DFT results

With DFT-PBEsol, we obtain for ordered Ta₀.₅Nb₀.₅Co₂ (R3̄m) (+1.5% (0001) biaxial strain) a theoretical Eg of 0.00 eV.
Calculations on HfSiO₄ (P4̄m2) with DFT-r2SCAN yield a theoretical Eg of 3.05 eV. Measurements on HfSiO4 (amorphous) find a band gap of 6.0 eV.
With DFT (LDA), we obtain for Re₂Cr (P3̄m1) (-2.4% (101̄0) biaxial strain) a theoretical Eg of 0.00 eV.
Calculations on LiInO₂ (I4₁/amd) ((001)-plane biaxial strain: +2.4%, cell clamped out of plane) with GLLB-SC yield a theoretical Eg of 3.56 eV. Measurements on unstrained LiInO2 (tetragonal, I41/amd) find a band gap of 4.0 eV (powder, UV-vis diffuse reflectance).
Calculations on BaSb₂O₆ (P3̄1m) (-1.2% (0001) biaxial strain) with DFT-PBE yield a theoretical Eg of 3.09 eV.
With revTPSS, we obtain for Ru₂Nb₂CN₃ (I4/mmm) (at 10 gigapascals) a theoretical Eg of 0.00 eV.
Calculations on CdI2-type SnSe₂ with r²SCAN+rVV10 yield a theoretical Eg of 0.46 eV. In experiments on SnSe2 (P-3m1), the optical gap is 1.21 eV (300 K, piezoreflectance).
Calculations on MoSTe (P3m1) with r²SCAN+rVV10 yield a theoretical Eg of 0.00 eV.
With HSEsol, we obtain for a sheet of SnSSe a theoretical Eg of 0.74 eV.
With DFT (LDA), we obtain for ordered GaTe₀.₅Se₀.₅ (R3m) a theoretical Eg of 0.29 eV. Experiment gives GaTe0.5Se0.5 (alloy, monoclinic, C2/m) a band gap of 1.8 eV (nanostructure, photoluminescence).
With SCAN, we obtain for ordered Sn₀.₅Ge₀.₅O₂ (P2₁/c) (-1.6% (001) biaxial strain) a theoretical Eg of 1.81 eV.
Calculations on ZrMo₂O₈ (C2/c) (+1.5% (010) biaxial strain) with SCAN yield a theoretical Eg of 3.16 eV.
With DFT-r2SCAN, we obtain for BaSnS2 (P21/c) a theoretical Eg of 1.99 eV. Measurements on it find a band gap of 2.4 eV (monoclinic).
Calculations on W₃NbS₈ (P6̄m2) with LDA+SOC yield a theoretical Eg of 0.00 eV.
Calculations on rhombohedral perovskite LaAlO₃ with PBE0 yield a theoretical Eg of 6.28 eV. Experiment gives LaAlO3 (R-3c) a band gap of 5.6 eV (single crystal, optical measurement).
Calculations on ZnHgSSe (Pmm2) (+1.5% biaxial strain in the (001) plane) with DFT-HSE06 yield a theoretical Eg of 1.10 eV.
Calculations on LiAgAu2I8 (P-1) with PBE+D3(BJ) (remark: doubtful: the gap is so narrow that the bands may be crossed or inverted) yield a theoretical Eg of 0.14 eV.
Calculations on LaAgOS (I4̄m2) (with the lattice vectors of ErAgOS) with DFT-HSE06 yield a theoretical Eg of 1.09 eV.
Calculations on ordered Ge₀.₂₅Si₀.₇₅O₂ (P321) (ordered P321 structure with 50% unlike-atom pairs) with HSE06@PBE yield a theoretical Eg of 6.71 eV.
Calculations on YScAlN₃ (P3m1) with DFT-PBEsol yield a theoretical Eg of 0.22 eV.
Calculations on MnFe2Ni9 (Cmmm) (at 9 GPa) with DFT-r2SCAN yield a theoretical Eg of 0.00 eV.
With DFT-r2SCAN, we obtain for CoWP (Pnma) (under uniaxial strain of -0.5% in the [010] direction) a theoretical Eg of 0.00 eV.
With HSE06@PBE, we obtain for Cd6HgSeTe6 (Cm) a theoretical Eg of 1.02 eV.
With DFT-PBE, we obtain for CaNi₂As₂ (I4/mmm) a theoretical Eg of 0.00 eV. Measurements on it find a band gap of 0 eV (a metal, no gap).
Calculations on PdO (F4̄3m) with DFT-HSE06 yield a theoretical Eg of 0.00 eV. Measurements on PdO (P42/mmc) find a band gap of 1.0 eV.
With DFT-PBEsol, we obtain for TiSi₃O₈ (R3̄m) (ordered R3̄m structure with 38% unlike-atom pairs) a theoretical Eg of 4.00 eV.
With GW (G0W0 from PBE), we obtain for ordered Si₀.₅Ge₀.₅O₂ (F4̄3m) a theoretical Eg of 7.32 eV.
With DFT-HSE06, we obtain for Ba₂TiSnO₆ (P4/mmm) (+4.5% uniaxial deformation along [110], cell otherwise fixed) a theoretical Eg of 2.97 eV.
Calculations on LaLi₂AlO₄ (C2/m) (at 10 gigapascals) with HSE06@PBE yield a theoretical Eg of 4.19 eV.
With DFT-HSE06, we obtain for ordered HfS₁.₂₅Te₀.₇₅ (Cm) (remark: doubtful: the step to a band edge, which was taken from another method's bands, may not hold here) a theoretical Eg of 0.00 eV.
With DFT-PBEsol, we obtain for Ti₂NbMoAl₁₂ (Pmmm) ((100)-plane biaxial strain: -1.5%, cell clamped out of plane) a theoretical Eg of 0.00 eV.
Calculations on a freestanding sheet of HfSnSe₁₀ with DFT-HSE06 yield a theoretical Eg of 0.00 eV.